Simulation summary

Compound	Space group	Case	lab value	Theory	Remark	Result
InY3N	#221	-	-	BEEF-vdW	-	ΔHf -1.01 eV/atom
A15 V3Ge	-	uniaxially strained by +2.4% along [110]	unstrained V3Ge (Pm-3n): volume 13.65 Å³/atom (diffraction)	LDA	-	cell volume per atom 12.8 Å³ per atom
Ru3PtAl4	Pmmm	-	-	r2SCAN	-	cell volume per atom 13.4 Å³ per atom
yttrium hypocarbide electride	-	biaxial ε∥ = -1.6%, (0001) plane	-	r2SCAN	-	ε⊥ (normal to the (0001) plane) 0.609 %
Ga2Ni2LaMg	#12	-	-	HSE06	-	cell volume per atom 18.2 Å³ per atom
V6Mo3MnCr2	Cmmm	+2.4% uniaxial strain along [010]	-	PBEsol	-	density of states within about 0.4 eV of the Fermi energy 0.765 states/eV per atom; strain energy per atom 3.723 meV/atom; uniaxial stress (tension positive) 4.008 GPa
AlGa2Sb3	#21	-	-	PBEsol	-	lowest ω_opt(Γ) (< 0 if imaginary) 51.20 cm-1; average lattice thermal conductivity at room temperature 27.72 W m-1 K-1; isotopically pure lattice thermal conductivity κ_pure at room temperature, averaged over x, y and z 28.30 W m-1 K-1
Al2O3	Pnma	-	Al2O3 (corundum, R-3c): refractive index 1.76 (average value)	PBEsol	-	lowest ω_opt(Γ) (< 0 if imaginary) -31.79 cm-1; mean long-wavelength refractive index 1.714
hexagonal FeInO3	#194	under an applied pressure of 3 GPa	-	HSE06	not the ground state; without LO-TO splitting	highest optical phonon frequency at Γ 677 cm-1
RbPt2Se3	R-3m	on the lattice of CsPt2Se3	-	r2SCAN	-	avg. NN distance rNN 2.650 Å; Rb-site bond length averaged over the 19 nearest neighbours 4.119 Å
FeB-type hafnium monosilicide	-	-	-	LDA	-	density of states within about 0.2 eV of the Fermi energy 0.222 states/eV per atom
NiAs-type baria	-	-	BaO (rocksalt, Fm-3m): band gap 4.0 eV	B3PW91	-	computed electronic band gap 4.19 eV
Se4I4Br3Cl	P1	-	-	r²SCAN+D3(BJ)	-	mean nearest-neighbour distance of Br 2.536 Å
CuAl	P42/mmc	on the lattice of AgAl	-	HSE06	-	density of states within about 0.2 eV of the Fermi energy 0.270 states/eV per atom
RuCuIn	P4/nmm	-	-	HSE06	without LO-TO splitting	highest optical phonon frequency at Γ 276 cm-1
InMn2CuTe4	#121	-	-	MACE-MPA-0+D3(BJ) (machine-learned potential)	-	ΔHf -0.14 eV/atom